Task: estimate the HSE result for pyrite-type cadmium peroxide.
Answer: theoretical band gap 3.1 eV

Q: What does HSE give for Al2SiSe (I-42d, no. 122)?
A: The theoretical band gap is 1.8 eV.

Q: What does G0W0 with spin-orbit coupling give for RbAgHfTe3 (P21/m)?
A: The theoretical band gap is 0.9 eV.

Task: estimate the HSE result for CaLaMgTaO6 (Pc, no. 7).
Answer: theoretical band gap 5.9 eV

Q: What does HSE give for BiScO4 (P2/c, no. 13)?
A: The theoretical band gap is 2.6 eV.

Q: What does GW (G0W0@r2SCAN) give for PbGe4O9 (lead tetragermanate) (C2, no. 5) (start: r²SCAN)?
A: The theoretical band gap is 6.2 eV.

Task: estimate the r²SCAN result for ScBe13 (Fm-3c, no. 226).
Answer: theoretical band gap 0.0 eV

Task: estimate the r2SCANh result for Pb2Ti3O8 (P21/m, no. 11).
Answer: theoretical band gap 3.6 eV

Q: What does an optimally tuned hybrid with spin-orbit coupling give for ZnIn2SnP4 (I-42m, no. 121)?
A: The theoretical band gap is 1.4 eV.

Q: What does HSE give for Zn2Si2AsP3 (C2, no. 5)?
A: The theoretical band gap is 1.9 eV.

Task: estimate the r²SCAN result for kesterite-type Cu2ZnSiTe4.
Answer: theoretical band gap 0.7 eV
As measured, Cu2ZnSiTe4 (tetragonal, I-42m) has a band gap of 1.47 eV.

Q: What does rev-vdW-DF2 give for Y8CN3 (R-3m, no. 166)?
A: The theoretical band gap is 0.0 eV.

Q: What does HSE give for BaHf(BO3)2 (R-3c, no. 167)?
A: The theoretical band gap is 6.6 eV.

Task: estimate the r2SCAN+rVV10 result for LiLa3Se4 (Cmmm, no. 65).
Answer: theoretical band gap 0.0 eV

Task: estimate the HSE result for Ac3AlS6 (Cmc21, no. 36).
Answer: theoretical band gap 3.4 eV

Task: estimate the GW (G0W0@r2SCAN) result for NaAlP2S6 (P-31c, no. 163) (start: r²SCAN).
Answer: theoretical band gap 4.2 eV

Task: estimate the HSE result for CoMn2O4 (I41/amd).
Answer: theoretical band gap 2.8 eV

Task: estimate the HSE result for Ca9Pb3O2 (P-3m1, no. 164).
Answer: theoretical band gap 0.6 eV

Q: What does HSE give for TlAs3O8 (C2/c, no. 15)?
A: The theoretical band gap is 5.1 eV.

Q: What does HSE give for Au4SiO4 (P42/n)?
A: The theoretical band gap is 1.8 eV.

Q: What does DD-RSH-CAM with spin-orbit coupling give for ordered MgTe0.5S0.5 (R3m, no. 160)?
A: The theoretical band gap is 2.8 eV.

Q: What does r²SCAN give for CsPtHg3 (Pm-3m, no. 221)?
A: The theoretical band gap is 0.0 eV.

Q: What does DD-r2SCANH with spin-orbit coupling give for CdAl4O7 (C2/c, no. 15)?
A: The theoretical band gap is 6.9 eV.

Task: estimate the HSE result for chalcopyrite magnesium silicon arsenide (I-42d, no. 122).
Answer: theoretical band gap 1.8 eV
In the lab, it shows a band gap of 1.83 eV.

Task: estimate the HSE result for HgBeTe2 (I-42d, no. 122).
Answer: theoretical band gap 1.8 eV

Q: What does HSE give for ordered HgSe0.8S0.2 (R3m, no. 160)?
A: The theoretical band gap is 0.0 eV.

Task: estimate the r²SCAN result for Ca2Nb2O7 (calcium pyroniobate) (Fd-3m, no. 227).
Answer: theoretical band gap 2.0 eV
Measurements on Ca2Nb2O7 (phase not stated) find a band gap of 4.3 eV (powder).

Q: What does PBE0 give for Ba2Hf7O16 (R-3, no. 148)?
A: The theoretical band gap is 6.5 eV.

Task: estimate the r²SCAN result for MoGe2 (molybdenum digermanide) (P6222, no. 180).
Answer: theoretical band gap 0.0 eV
When MoGe2 (phase not stated) is measured, the band gap is 0 eV (metallic, no gap).

Q: What does r²SCAN give for LiLa2Ir4Ge3 (P-4m2, no. 115)?
A: The theoretical band gap is 0.0 eV.

Q: What does HSEsol give for Mg2Cd2TeS3 (C2)?
A: The theoretical band gap is 2.6 eV.

Task: estimate the r2SCAN+U result for Cr2Sb2O11 (R32).
Answer: theoretical band gap 2.3 eV